## θ-Al2Cu(101) slab (space group I4/mcm, no. 140), slab thickness = 9.5 Å
GGA-PBE results
mean distance to the nearest neighbour: 2.521 Å
distance between the film's outermost nuclei: 8.235 Å
shortest distance between two atoms: 2.462 Å

## β-tellurium trioxide(11-20) slab, slab thickness = 5.1 Å
GGA-PBE results
electron affinity: 7.84 eV

## Nb2S3Se (space group P3m1, no. 156), neutral S-on-Se antisite (site 1 of 2), 36-atom supercell, referenced to the pure elements
r²SCAN+D3(BJ) results
formation energy: -0.47 eV

## WSSe (space group C2/m), sheet, 2 layers
HSE06@PBE results
theoretical band gap: 1.77 eV
lab value: WSSe (P3m1): optical gap 1.89 eV (film, 1 layer, 4 K, reflectance contrast and photoluminescence)

## BiVSe4 (space group P-6m2, no. 187), Sn replacing Bi, 1/4 substitution
LDA results
density of states within about 0.4 eV of the Fermi level: 0.612 states/eV per atom
spin polarisation near the Fermi level: -11.00 %
net spin moment of the cell: 3.577 μB
largest spin moment on one atom: 1.166 μB

## Hf2SnO6, sheet
RPBE results
theoretical band gap: 3.62 eV

## SnPbGe2 (space group R3m, no. 160)
LDA results
density of states within about 0.2 eV of the Fermi level: 0.068 states/eV per atom

## KNiS2 (space group C2/c), (001) surface, 10.2 Å film
AM05 results
density of states within about 0.2 eV of the Fermi level: 0.788 states/eV per atom

## CdI2-type hafnium disulfide
optB86b-vdW results
theoretical smallest direct gap: 1.764 eV

## Sn2SSe3 (space group Cm, no. 8), sheet, 1L
r²SCAN+D3(BJ) results
theoretical band gap: 1.15 eV

## HfTi3N4 (space group R-3m, no. 166), Sn replacing Ti (site 2 of 2), 1/12 substitution
GGA-PBEsol results
substitution energy: 6.85 eV

## Bi2Sb2SeTe5, neutral Te-site vacancy (site 3 of 5) in a sheet, cell size N_atoms = 20
GGA-PBE results
remark: doubtful
work function: 4.55 eV

## HgCd2SeTe2 (space group I-4m2, no. 119)
Stillinger-Weber (force field) results
volume: 31.7 Å³ per atom

## 2H-AuAlO2 (space group P63/mmc, no. 194), neutral H interstitial, 32-atom supercell, referenced to the pure elements
MACE-MPA-0 (machine-learned potential) results
formation energy: 0.74 eV

## SRO (space group Cmcm, no. 63), neutral O-site vacancy (5-fold site), cell size N_atoms = 30
GGA-PBEsol results
density of states within about 0.4 eV of the Fermi level: 0.619 states/eV per atom

## Zn5S4Se (space group Cm, no. 8)
Stillinger-Weber (force field) results
volume: 20.5 Å³ per atom

## cinnabar (mercury sulfide) (space group P3221, no. 154), As replacing S, 1/12 substitution
SCAN results
remark: doubtful: it includes the strain energy of another functional's geometry
substitution energy: 1.24 eV

## rock-salt AgCl (space group Fm-3m), (001) surface, 16.9 Å film
GGA-PBEsol results
theoretical smallest direct gap: 2.127 eV
lab value: bulk AgCl (Fm-3m): smallest direct gap 5.15 eV (single crystal, direct transition at zone centre)

## chromium, (001) film, ca. 10 Å thick
WC results
remark: doubtful
work function: 4.16 eV

## W2CrN3 (space group P1, no. 1)
GGA-PBEsol results
density of states within about 0.4 eV of the Fermi level: 0.518 states/eV per atom
spin polarisation near the Fermi level: 28.44 %
largest spin moment on one atom: 1.951 μB

## Zr5Al2C3 (space group R-3m, no. 166), neutral Al-site vacancy, 30-atom supercell, referenced to the pure elements
GGA-PBEsol results
formation energy: 2.65 eV

## LuAl3 (space group P63/mmc), (0001) surface, 6.9 Å film
BLYP results
theoretical band gap: 0.00 eV
lab value: bulk LuAl3 (Pm-3m): band gap 0 eV (a metal, no gap)

## Cu6SbAsSe8 (space group Amm2)
PW91 results
density of states within about 0.4 eV of the Fermi level: 0.382 states/eV per atom

## Sr2TiSnO6 (space group Fm-3m, no. 225)
PBE+U results
remark: doubtful
hole mass (harmonic mean over directions): 1.125 m_e

## Pb2SSe (space group Pmn21), (100) surface, 8.6 Å film
LDA results
electron affinity: 3.81 eV

## Ge3SiO8 (space group R-3, no. 148), Ga replacing Ge, 1/6 substitution
GGA-PBEsol results
net spin moment of the cell: 0.933 μB
largest spin moment on one atom: 0.071 μB

## TiHfCN (space group R3m), Zr substituting for Hf, 1 in 7
TPSS results
remark: doubtful: it includes the strain energy of another functional's geometry
substitution energy: 0.19 eV

## Cs5Rb6NaO12 (space group Pmm2, no. 25)
r²SCAN results
volume: 23.6 Å³ per atom

## HfSn3S8 (space group P-3m1, no. 164), sheet, 2-layer stack
HSE06@PBE results
electron affinity: 5.55 eV

## GaAlP2 (space group P-4m2, no. 115), neutral P-site vacancy, cell size N_atoms = 32
GGA-PBEsol results
remark: doubtful
net spin moment of the cell: 0.349 μB
largest spin moment on one atom: 0.035 μB

## Al3N2As(100) slab (space group Imm2, no. 44), slab thickness = 8.2 Å
GGA-PBE results
ionization potential: 5.21 eV

## antimony telluride (space group R-3m, no. 166)
PBEsol+D3(BJ) results
volume: 29.8 Å³ per atom
lab value: volume 31.97 Å³/atom (302 K, diffraction)